DFT results

When C22F14 [C2/m] (at 4 GPa) is calculated with HSE06+D3 (remark: without LO-TO splitting), the highest phonon wavenumber at q = 0 (without LO–TO splitting) is 2380 1/cm. When C4H10Br2CuN10 [P-1] (at 8 GPa) is calculated with r2SCAN+D3(BJ) (remark: without LO-TO splitting), the highest phonon wavenumber at q = 0 (without LO–TO splitting) is 3399 1/cm. When orthorhombic Cu$_2$In$_4$AsPSe$_4$ [C222] is calculated with PET-OMAD-S (machine-learned potential) (remark: without LO-TO splitting), the highest phonon wavenumber at q = 0 (without LO–TO splitting) is 312 1/cm. We ran PBEsol on Mg3PtAu2 [P4/mmm] (remark: without LO-TO splitting) and found that its highest phonon wavenumber at q = 0 (without LO–TO splitting) is 300 1/cm. We ran PET-MAD-S 1.6 (machine-learned potential) on rhombohedral Cs$_2$Rb$_2$HgSb$_2$ [R$\bar{3}$m] (remark: without LO-TO splitting) and found that its highest phonon wavenumber at q = 0 (without LO–TO splitting) is 191 1/cm. When PtCu6 [R-3] is calculated with PBEsol (remark: without LO-TO splitting), the highest phonon wavenumber at q = 0 (without LO–TO splitting) is 234 1/cm. When delafossite CuInO2 [R-3m] (-1.5% uniaxial strain along [1-100], other dimensions held) is calculated with PBEsol (remark: without LO-TO splitting), the highest phonon wavenumber at q = 0 (without LO–TO splitting) is 667 1/cm. As measured, unstrained CuInO2 (3-layer polytype, R-3m) has a highest zone-centre phonon of 678 cm⁻¹ (powder, Raman). When monoclinic PtAuO$_2$ [P2/m] is calculated with SevenNet-l3i5 (machine-learned potential) (remark: without LO-TO splitting), the highest phonon wavenumber at q = 0 (without LO–TO splitting) is 642 1/cm. When cubic Li$_4$HF$_3$ [Pm$\bar{3}$m] is calculated with PBEsol (remark: without LO-TO splitting), the highest phonon wavenumber at q = 0 (without LO–TO splitting) is 945 1/cm. When RbVBr6 [F-43m] is calculated with PBEsol (remark: without LO-TO splitting), the highest phonon wavenumber at q = 0 (without LO–TO splitting) is 214 1/cm. We ran MACE-MPA-0 (machine-learned potential) on tetragonal Nb$_7$Ge [I4/mmm] (remark: without LO-TO splitting) and found that its highest phonon wavenumber at q = 0 (without LO–TO splitting) is 210 1/cm. When tetragonal LaAu$_4$Al$_3$ [P4/mmm] is calculated with HISS (remark: without LO-TO splitting), the highest phonon wavenumber at q = 0 (without LO–TO splitting) is 337 1/cm. When hexagonal Rb$_2$NbVS$_4$ [P$\bar{6}$m2] is calculated with r²SCAN (remark: without LO-TO splitting), the highest phonon wavenumber at q = 0 (without LO–TO splitting) is 413 1/cm. When tetragonal MgMn$_4$S$_4$Te [I$\bar{4}$m2] is calculated with MACE-MPA-0 (machine-learned potential) (remark: without LO-TO splitting), the highest phonon wavenumber at q = 0 (without LO–TO splitting) is 303 1/cm. We ran PET-OMAD-S (machine-learned potential) on orthorhombic SrYNaSe$_3$ [Cmcm] (remark: without LO-TO splitting) and found that its highest phonon wavenumber at q = 0 (without LO–TO splitting) is 277 1/cm. We ran PBEsol on orthorhombic Li$_9$BiSb$_2$ [Immm] (+0.75% biaxial strain in the (001) plane) (remark: without LO-TO splitting) and found that its highest phonon wavenumber at q = 0 (without LO–TO splitting) is 395 1/cm. We ran PET-OMat-S (machine-learned potential) on orthorhombic Ba$_3$Ag$_3$Cd$_2$GaGe$_6$ [F222] (remark: without LO-TO splitting) and found that its highest phonon wavenumber at q = 0 (without LO–TO splitting) is 202 1/cm. When cubic Ta$_6$WSi [Pm$\bar{3}$] is calculated with SevenNet-0 (machine-learned potential) (remark: without LO-TO splitting), the highest phonon wavenumber at q = 0 (without LO–TO splitting) is 231 1/cm. We ran EAM (force field) on MgTi3Co4 [R-3m] (remark: without LO-TO splitting) and found that its highest phonon wavenumber at q = 0 (without LO–TO splitting) is 356 1/cm. We ran rVV10 on monoclinic C$_9$H$_4$ClN$_3$S$_2$ [P2$_1$/c] (remark: without LO-TO splitting) and found that its highest phonon wavenumber at q = 0 (without LO–TO splitting) is 3148 1/cm. When Cd4Ag4Bi3Sb [I4mm] is calculated with PBEsol (remark: without LO-TO splitting), the highest phonon wavenumber at q = 0 (without LO–TO splitting) is 130 1/cm. We ran r²SCAN on B2 RuGa (remark: without LO-TO splitting) and found that its highest phonon wavenumber at q = 0 (without LO–TO splitting) is 219 1/cm. When orthorhombic Ta$_5$Bi [Cmmm] is calculated with PET-MAD-S 1.6 (machine-learned potential) (remark: without LO-TO splitting), the highest phonon wavenumber at q = 0 (without LO–TO splitting) is 180 1/cm. We ran HSE06 on rhombohedral Pd$_3$Se$_2$ [R32] (remark: without LO-TO splitting) and found that its highest phonon wavenumber at q = 0 (without LO–TO splitting) is 220 1/cm. When rhombohedral CoAgAl$_6$ [R$\bar{3}$] is calculated with r²SCAN (remark: without LO-TO splitting), the highest phonon wavenumber at q = 0 (without LO–TO splitting) is 395 1/cm. We ran MACE-MPA-0 (machine-learned potential) on rhombohedral Cu$_6$Ga [R$\bar{3}$m] (remark: without LO-TO splitting) and found that its highest phonon wavenumber at q = 0 (without LO–TO splitting) is 210 1/cm. We ran MACE-MPA-0 (machine-learned potential) on Sc2TaFe2 [Cmmm] (remark: without LO-TO splitting) and found that its highest phonon wavenumber at q = 0 (without LO–TO splitting) is 265 1/cm. When orthorhombic Ni$_2$CuAl$_6$ [Immm] is calculated with MACE-MPA-0 (machine-learned potential) (remark: without LO-TO splitting), the highest phonon wavenumber at q = 0 (without LO–TO splitting) is 300 1/cm. We ran PET-OMAD-S+D3(BJ) (machine-learned potential) on tetragonal RbKHfCl$_6$ [I$\bar{4}$] (remark: without LO-TO splitting) and found that its highest phonon wavenumber at q = 0 (without LO–TO splitting) is 338 1/cm. We ran LDA on trigonal Ba$_2$SrSb$_2$ [P$\bar{3}$m1] (remark: without LO-TO splitting) and found that its highest phonon wavenumber at q = 0 (without LO–TO splitting) is 125 1/cm. When Fe₂SmC₂ [#139] is calculated with PET-OMat-S (machine-learned potential) (remark: without LO-TO splitting), the highest phonon wavenumber at q = 0 (without LO–TO splitting) is 584 1/cm. When Sc3RhNi2Ge3 [Amm2] is calculated with SevenNet-l3i5 (machine-learned potential) (remark: without LO-TO splitting), the highest phonon wavenumber at q = 0 (without LO–TO splitting) is 262 1/cm.